Crystal; Space group; System; Theory; Theoretical bandgap energy [eV]; observed
cubic CsCoCrCl6; No. 216; -; r²SCAN+U; 1.24; -
Li2CrVO4; C2/m; -; r²SCAN+U; 1.15; -
orthorhombic Zr3RhO; No. 63; -; DFT-PBEsol; 0.00; -
trigonal GST-225; -; -; DFT-HSE06; 0.16; optical gap = 0.5 eV (hexagonal)
trigonal Fe3Si2O5(OH)4; No. 157; -; r²SCAN+U; 1.91; -
FeCl3; Imm2; -; HSE06+D3; 3.38; -
rhombohedral tantalum ditelluride; No. 160; -; rev-vdW-DF2; 0.00; TaTe2 (C2/m): band gap = 0 eV (metallic, no gap)
tetragonal BaY2PdO5; No. 127; -; DFT-HSE06; 3.94; -
trigonal LiGeI3; No. 156; -; DD-r²SCANH with spin-orbit coupling; 2.59; -
Cs2YbCl4; I4/mmm; -; DFT-r2SCAN; 0.75; -
orthorhombic Li3Y5W2B20; No. 65; -; DFT-r2SCAN; 0.00; -
cubic Rb2TlGaF6; No. 225; -; DFT-r2SCAN; 4.98; -
irarsite (IrAsS); No. 198; -; G0W0 with spin-orbit coupling; 2.12; -
trigonal TlSbO3; No. 163; -; DFT-HSE06; 3.53; -
cubic ZrAuAl; No. 216; -; DFT-HSE06; 0.86; -
tetragonal MgVO2; No. 141; -; r²SCAN+U; 2.06; -
PbSbO2I; Cmcm; -; DD-RSH-CAM with spin-orbit coupling; 2.62; PbSbO2I (alloy, I4/mmm): band gap = 2.48 eV (UV/Vis diffuse reflectance)
trigonal (H3O)KBeF4; No. 143; -; r²SCAN+rVV10; 7.02; -
orthorhombic PbYCuS3; No. 62; -; DFT-r2SCAN; 1.89; -
monoclinic La4BiO4I; No. 12; -; DFT-HSE06; 0.17; -
cubic mercury(II) bromide iodide; No. 198; -; r²SCAN+rVV10; 2.37; HgIBr (alloy, Cmc21): band gap = 2.7 eV (approximate absorption edge from UV-vis diffuse reflectance)
rhombohedral RbMoN2; No. 166; no spin; DFT-PBE; 0.00; -
rhombohedral Cs3Zn4Sb5O18; No. 155; -; DFT-HSE06; 3.71; -
triclinic Pd6As2Se11; No. 1; -; DFT-r2SCAN; 1.08; -